KSiH3S [C2/m] / derived from HSE06, and from the study of self-trapping (r2SCAN+rVV10, with the carrier's self-interaction removed), with any spin-orbit correction / theoretical E_g (incl. any SOC shift) − STH level depth: 2.68 eV
NbIn7Sb8 [F-43m] / r2SCAN+rVV10 / mass per unit volume: 5.64 g/cm^3 / energy above the convex hull of competing phases: 144 meV per atom / atomisation energy per atom: 3.06 eV/atom
triclinic Ba3CaMgSi2N6 [P-1, triclinic] / r2SCAN / mass per unit volume: 4.72 g/cm^3 / energy above the convex hull of competing phases: 23 meV per atom / atomisation energy per atom: 4.87 eV/atom
YZrRe3Ir [P63mc], (0001) surface / r2SCAN / surface energy per unit area: 2.48 J m-2
monoclinic Cu2MgRe2Cl12 [P2, monoclinic] / r2SCAN+rVV10 / shear modulus G: 9 GPa / modulus of elasticity: 23 GPa
orthorhombic CaGe2O5 [Pbam, orthorhombic] / DD-r2SCANH with spin-orbit coupling / DD-r²SCANH direct–fundamental gap difference E_g,dir − E_g: 0.00 eV
Hf3Ti2N6 [P63/mmc] / r2SCAN / mass per unit volume: 9.18 g/cm^3 / atomisation energy per atom: 6.99 eV/atom / Fermi-level density of states: 0.135 per eV per atom
cubic BaTi2Al20 [Fd-3m, cubic] / r2SCAN / mean atomic volume: 17.4 Å^3/atom
orthorhombic Re10CoSi [Pmm2, orthorhombic] / a learned potential, on a structure that the potential relaxed and DFT didn't / equilibrium volume V_0 from ML force field relaxation only (no DFT relaxation): 14.10 Å^3/atom / MLIP formation energy (MLIP-relaxed structure, no DFT relaxation): -0.010 eV/atom / MLIP energy above competing phases (MLIP-relaxed structure, no DFT relaxation): 83 meV per atom
cubic Li4SrCu3F12 [Im-3, cubic] / r2SCAN / mean atomic volume: 10.2 Å^3/atom
trigonal MgGe2S2 [P-3m1, trigonal] / HSE06 / theoretical bandgap: 1.26 eV
tetragonal Na2MgSnSe4 [I-42m, tetragonal] / PBEsol / ΔH_f: -0.87 eV/atom
monoclinic silicon dioxide [P2/m, monoclinic] / r2SCAN+rVV10 / mean atomic volume: 14.7 Å^3/atom; vs measured: SiO2 (P3221): volume 12.54 Å³/atom (diffraction)
trigonal silver(III) fluoride [P3_221, trigonal] / r2SCAN / compression modulus: 23 GPa
tetragonal Mn2GeS4 [I-4, tetragonal] / r2SCAN / net spin moment: 0.00 μB per atom
half-Heusler MgPdSb, (1 1 0) surface / r2SCAN (remark: on (110), nearest to Pd) / r2SCAN activation energy for H2 dissociation from the gas phase: 0.14 eV / H2 dissociation TS energy (r2SCAN): 0.14 eV / dissociative chemisorption energy of H2 with fragments on neighbouring sites at the r²SCAN level: -0.10 eV
orthorhombic RaCoAl4 [Pmma, orthorhombic] / r2SCAN / mass per unit volume: 5.07 g/cm^3 / energy above the convex hull of competing phases: 83 meV per atom / atomisation energy per atom: 3.70 eV/atom / Fermi-level density of states: 0.45 per eV per atom
monoclinic MnCoPt2 [P2/m, monoclinic], (0 0 1) surface, slab: large / learned potential, on a structure that it relaxed and DFT didn't / machine-learning force field (MLFF) adsorption energy ΔE_ads of O at a geometry relaxed only with the MLFF: 0.24 eV / adsorption energy of CO predicted by a machine-learned interatomic potential on its own optimized structure, with no DFT optimization: -1.11 eV / MLIP adsorption energy of O relative to that of CO (MLIP-relaxed structure, no DFT relaxation): 1.36 eV
triclinic Li5Ni2Co3O10 [P-1, triclinic] / r2SCAN / shear modulus G: 81 GPa / modulus of elasticity: 207 GPa
rhombohedral MnFe4NiAl4 [R3m, rhombohedral] / r2SCAN, harmonic / min ω_opt(Γ) (r2SCAN, < 0 if imaginary): 95 cm-1 / r2SCAN wavenumber of the highest optical mode at Γ excluding the non-analytical term: 361 cm-1 / lowest r2SCAN phonon frequency at zone-boundary points q = G/2 (negative if imaginary): 27 cm-1 / highest r2SCAN phonon frequency: 375 cm-1
Ba2Au7Pb12 [P-3], neutral Pb vacancy / r2SCAN / ΔM_tot per vacancy: 0.00 Bohr magnetons
Ba6SbO4(AsO4)3 [R3m] / r2SCAN / net spin moment: 0.00 μB per atom
orthorhombic Th4TiN5 [Immm, orthorhombic] / PBEsol / shear modulus G: 102 GPa / modulus of elasticity: 260 GPa
Li2Ca2MgSn2Te6 [R3m] / r2SCAN+rVV10 / compression modulus: 35 GPa